Calculated properties

[PBE] CdZn5O6 (P3m1), -0.5% biaxial strain in the (0001) plane: a = 3.314 Å, unit-cell edge length c = 16.44 Å, density ρ = 5.685 g/cm³, average nearest-neighbor distance = 2.011 Å, minimum first-shell coordination distance d_min of Zn = 1.975 Å, first-shell Zn bond distance (max.) = 2.019 Å
[PBE+U] Na3Ag2V2F13 (C2/m): a = 11.35 Å, b lattice parameter = 5.550 Å, unit-cell edge length c = 8.440 Å, conventional unit-cell parameter β = 95.70 degrees
[PBE+U] Mn8LiO16 (#1): a = 5.827 Å, b lattice parameter = 5.918 Å, unit-cell edge length c = 8.248 Å
[PBE+U] CrLi2Na3O4 (#31): a = 8.270 Å, b lattice parameter = 5.783 Å, unit-cell edge length c = 5.099 Å
[PBE+U] Cd3EuBa2O6 (#182): a = 6.707 Å, unit-cell edge length c = 12.75 Å
[r2SCAN] ordered Ba0.5Sr0.5Zr0.5Ti0.5O3 (#25), +4.5% biaxial strain in the (001) plane: a = 4.262 Å, b lattice parameter = 16.83 Å, unit-cell edge length c = 4.027 Å, density ρ = 5.289 g/cm³, average nearest-neighbor distance = 2.142 Å, first-shell O bond distance (max.) = 2.268 Å
[PBE] Cd2AsI (#166): a = 4.233 Å, unit-cell edge length c = 21.53 Å, density ρ = 6.361 g/cm³, average nearest-neighbor distance = 2.926 Å
[PBE+U] Gd2Rb3Cl9 (#164): a = 7.573 Å, unit-cell edge length c = 9.616 Å
[PBE] WC-type niobium nitride: a = 2.961 Å, unit-cell edge length c = 2.882 Å, density ρ = 8.111 g/cm³, average nearest-neighbor distance = 2.236 Å [measured: a = 2.94, c = 2.79 Å (diffraction); NbN (hexagonal): density 8.43 g/cm³]
[PBEsol] ordered Ta0.5Nb0.5C (#174): a = 5.246 Å, unit-cell edge length c = 6.007 Å, density ρ = 10.37 g/cm³, average nearest-neighbor distance = 2.155 Å, minimum first-shell coordination distance d_min of C = 2.139 Å, first-shell C bond distance (max.) = 2.197 Å
[PBEsol] Mg3PSb (#156), at 6 GPa: a = 4.231 Å, unit-cell edge length c = 6.594 Å, density ρ = 3.666 g/cm³, average nearest-neighbor distance = 2.624 Å, minimum first-shell coordination distance d_min of Sb = 2.687 Å, first-shell Sb bond distance (max.) = 2.946 Å
[PBE] V2FeMnO7 (#5): a = 6.389 Å, b lattice parameter = 8.693 Å, unit-cell edge length c = 5.041 Å, density ρ = 3.942 g/cm³, average nearest-neighbor distance = 1.799 Å, conventional unit-cell parameter β = 102.4 degrees
[PBEsol] Zr3CN (#161), +2% biaxial strain in the (0001) plane: a = 5.769 Å, unit-cell edge length c = 15.60 Å, density ρ = 6.641 g/cm³, average nearest-neighbor distance = 2.282 Å, minimum first-shell coordination distance d_min of Zr = 2.275 Å, first-shell Zr bond distance (max.) = 2.334 Å
[PBE] Pb2FeTaO6 (Pmm2) (remark: not the ground state): a = 3.981 Å, b lattice parameter = 8.270 Å, unit-cell edge length c = 4.066 Å, density ρ = 9.269 g/cm³, average nearest-neighbor distance = 2.055 Å, minimum first-shell coordination distance d_min of Pb = 2.480 Å
[r2SCAN] WTaN2 (#156), +2% uniaxial strain along [0001]: a = 3.024 Å, unit-cell edge length c = 6.296 Å, density ρ = 13.08 g/cm³, average nearest-neighbor distance = 1.985 Å, minimum first-shell coordination distance d_min of Ta = 1.993 Å, first-shell Ta bond distance (max.) = 2.087 Å
[r2SCAN] TaSiC2 (#160), -0.8% uniaxial strain along [1-100]: a = 3.185 Å, unit-cell edge length c = 16.62 Å, density ρ = 7.910 g/cm³, average nearest-neighbor distance = 1.955 Å, minimum first-shell coordination distance d_min of Ta = 2.044 Å, first-shell Ta bond distance (max.) = 2.176 Å
[PBE] KAg2SbS4 (I-42m): a = 6.788 Å, unit-cell edge length c = 9.234 Å, density ρ = 3.941 g/cm³, average nearest-neighbor distance = 2.541 Å [measured: a = 6.886, c = 8.438 Å (diffraction)]
[PBEsol] ordered Ta0.5Nb0.5W (#12): a = 5.557 Å, b lattice parameter = 9.055 Å, unit-cell edge length c = 2.783 Å, density ρ = 16.17 g/cm³, average nearest-neighbor distance = 2.772 Å, conventional unit-cell parameter β = 109.7 degrees
[PBEsol] β′-MoO3 (P21/c), +0.5% biaxial strain in the (001) plane: a = 7.291 Å, b lattice parameter = 7.688 Å, unit-cell edge length c = 10.70 Å, density ρ = 4.346 g/cm³, average nearest-neighbor distance = 1.769 Å, minimum first-shell coordination distance d_min of O = 1.731 Å [measured: MoO3 (P21/c): a = 7.425 Å (neutron powder diffraction, on the paper's own axes); unstrained MoO3 (molybdite, Pnma): density 4.72 g/cm³]
[PBE] VHI (#194), at 8 GPa: a = 4.555 Å, unit-cell edge length c = 6.774 Å, density ρ = 4.880 g/cm³, average nearest-neighbor distance = 2.006 Å, minimum first-shell coordination distance d_min of V = 1.694 Å, first-shell V bond distance (max.) = 1.694 Å
[PBE] Co4Na3Ge4 (#217): a = 7.221 Å
[PBE] Sn2GaV4Nb (#140): a = 10.29 Å, unit-cell edge length c = 4.965 Å
[r2SCAN] ordered Hf1.5Ti1.5N2O3 (#8), +1.2% biaxial strain in the (001) plane: a = 10.21 Å, b lattice parameter = 3.965 Å, unit-cell edge length c = 10.16 Å, density ρ = 6.710 g/cm³, average nearest-neighbor distance = 1.991 Å, minimum first-shell coordination distance d_min of Hf = 2.041 Å
[PBE+D3(BJ)] WSSe (#8), +3% uniaxial strain along [010]: a = 12.58 Å, b lattice parameter = 3.316 Å, unit-cell edge length c = 5.538 Å, density ρ = 8.576 g/cm³, average nearest-neighbor distance = 2.446 Å, minimum first-shell coordination distance d_min of S = 2.396 Å